Computed values

Compound  Space group  System  measured  Theory  Remark  Result
Ga3PAs2  P3m1  -  -  B3LYP  -  calculated band gap 1.64 eV
AlInGa2S6  R3  -  -  PBE+D3  -  volume 19.2 Å³/atom
3C-SiC  F-43m  at 6 GPa  SiC (F-43m) at ambient pressure: volume = 10.35 Å³/atom (diffraction)  GFN1-xTB (tight binding)  -  volume 11.0 Å³/atom
galena (PbS)  -  -  volume = 25.98 Å³/atom (200 K, diffraction)  PET-OMat-S (machine-learned potential)  -  volume 27.0 Å³/atom
AuIn  Pm-3m  -  -  rSCAN  doubtful  mean Fermi velocity 10.74 10⁵ m/s
Hf2TiCN2  Imm2  (001)-plane biaxial strain: +0.75%  -  DFT-PBEsol  -  volume 11.2 Å³/atom
InGaSeTe  P-6m2  -  -  PBEsol+D3(BJ)  doubtful  mean electron mass 0.27 m_e
ordered Sn0.75Ge0.25O2  C2/m  -  -  DFT-PBE  -  hole mass (harmonic mean over directions) 1.477 m_e
Al8AsPSb6  Amm2  +5.4% [001]/[100] shear strain  -  DFT (LDA)  -  mean electron mass 0.15 m_e
orthorhombic MgSiN2  -  (001)-plane biaxial strain: +1.6%  -  PET-OMat-S (machine-learned potential)  -  energy relative to the unstrained cell 6.525 meV/atom; mean in-plane stress, positive in tension 5.869 GPa
NbWTe4  -  two-dimensional structure  -  PBE+SOC  -  work function 4.87 eV
Mg2Cd4Se3Te3  P3m1  on the lattice of Mg2Zn4Se3Te3  -  DFT-PBE  -  hole mass (harmonic mean over directions) 0.322 m_e
anatase TiO2  I4_1/amd  under uniaxial strain of -1.5% in the [001] direction  unstrained TiO2 (anatase, I41/amd): smallest direct gap = 3.5 eV  GW (G0W0 from PBEsol)  -  calculated smallest direct gap 3.929 eV
ScNbP2Cl2  Pm  -  -  DFT (LDA)  -  calculated band gap 0.00 eV
Nb2RuIrO8  Cmmm  -  -  SevenNet-0 (machine-learned potential)  -  energy of formation -1.75 eV/atom
Fe  Im-3m  relaxed from bcc  -  DFT (LDA)  doubtful  spin polarisation near the Fermi level 29.93 %